Calculations on Mg2ZnO3 (space group P42/mmc) with HSE06 hybrid DFT yield a V/N of 14.5 Å^3/atom.
Calculations on Ga₂Cd₃MgCa₆ (space group I4mm, #107) with DFT (PBEsol) yield a V/N of 26.1 Å^3/atom.
With r2SCAN meta-GGA, we obtain for Ti₄AsSiN₂ (space group P-6m2, #187) a V/N of 12.6 Å^3/atom.
Calculations on TeO₃ (tellurium trioxide) (space group R-3c, #167) (at 4 GPa) with r2SCAN meta-GGA yield a V/N of 11.1 Å^3/atom. As measured, TeO3 (R-3c) at ambient pressure has a volume of 11.27 Å³/atom (diffraction).
With DFT (PBEsol), we obtain for Cd₂ZnMg₂S₅ (space group Imm2, #44) a V/N of 22.6 Å^3/atom.
With DFT (PBEsol), we obtain for Ga₂InP₂As (space group P1, #1) a V/N of 22.6 Å^3/atom.
Calculations on VSb2 (space group I4/mcm) with HISS yield a V/N of 19.3 Å^3/atom. In experiments on it, the volume is 20.18 Å³/atom (293 K, diffraction).
Calculations on SnCs₂BrCl₃I₂ (space group Fmm2, #42) with vdW-DF-C09 yield a V/N of 34.4 Å^3/atom.
Calculations on YInTe₂ (space group Cm, #8) with PET-OMAD-S (machine-learned potential) yield a V/N of 32.6 Å^3/atom.
Calculations on antifluorite Li2Te (space group Fm-3m) with DFT (PBEsol) yield a V/N of 22.3 Å^3/atom. As measured, it has a volume of 22.93 Å³/atom (diffraction).
With HSE06 hybrid DFT, we obtain for NiAgCu3 (space group Imm2) (+1.5% biaxial strain in the (001) plane) a V/N of 12.9 Å^3/atom.
Calculations on InScNa₂Cl₆ (space group R3, #146) with DFT (PBEsol) yield a V/N of 26.6 Å^3/atom.
Calculations on PdNbGe (space group P-6m2, #187) with SCAN yield a V/N of 15.6 Å^3/atom.
With MACE-MPA-0 (machine-learned potential), we obtain for In2Bi (space group P63/mmc) a V/N of 29.7 Å^3/atom.
With DFT (PBEsol), we obtain for AlSb (space group F-43m) (-2% biaxial strain in the (111) plane) a V/N of 28.3 Å^3/atom. Experimentally, unstrained AlSb (F-43m) has a volume of 28.86 Å³/atom (diffraction).
Calculations on In₂Sc₂LuN₅ (space group Imm2, #44) with PET-OMat-S (machine-learned potential) yield a V/N of 12.5 Å^3/atom.
Calculations on InGaAlAs3 (space group Cm) with r2SCAN meta-GGA yield a V/N of 24.6 Å^3/atom.
Calculations on rutile iridium oxide with GAM yield a V/N of 11.0 Å^3/atom. As measured, it has a volume of 10.68 Å³/atom (diffraction).
Calculations on AlSc₄C₂Sb (space group P-6m2, #187) with r2SCAN meta-GGA yield a V/N of 17.8 Å^3/atom.
Calculations on GaCuMg₄ (space group I422, #97) (-3% biaxial strain in the (100) plane) with PET-MAD-S 1.6 (machine-learned potential) yield a V/N of 18.3 Å^3/atom.
With SOGGA, we obtain for Nb₄N₃ (space group R-3m, #166) a V/N of 11.7 Å^3/atom.
With EAM (force field), we obtain for Mo₇Ti (space group P4/mmm, #123) (-1% biaxial strain in the (001) plane) a V/N of 15.6 Å^3/atom.
Calculations on Mg₃PbSSe₃ (space group Pmm2, #25) with r2SCAN meta-GGA yield a V/N of 28.0 Å^3/atom.
With MACE-MPA-0 (machine-learned potential), we obtain for NiHf₃ (space group P4/mmm, #123) a V/N of 19.1 Å^3/atom.
With DFT (PBEsol), we obtain for Cu3Al (space group I4/mmm) a V/N of 12.0 Å^3/atom.
With r²SCAN+rVV10, we obtain for Th₃S₃H₃IBr₂ (space group Cm, #8) a V/N of 23.9 Å^3/atom.
Calculations on YCd2PO6 (space group R-3) with SevenNet-l3i5+D3(BJ) (machine-learned potential) yield a V/N of 11.5 Å^3/atom.
With OFR2, we obtain for HfIr2Ga (space group Fmmm) a V/N of 15.4 Å^3/atom.
Calculations on Sc₂SeTe₂ (space group R-3m, #166) with r²SCAN+rVV10 yield a V/N of 27.5 Å^3/atom.
With DFT-LDA, we obtain for InVO₄ (indium vanadate) (space group Cmcm, #63) a V/N of 13.2 Å^3/atom. Measurements on it find a volume of 13.53 Å³/atom (diffraction).
Calculations on Rb2AgAuTe2 (space group P-6m2) with HSE06 hybrid DFT yield a V/N of 34.7 Å^3/atom.
Calculations on Al₅Ti₃ (space group P4/mmm, #123) with HSE06 hybrid DFT yield a V/N of 16.1 Å^3/atom.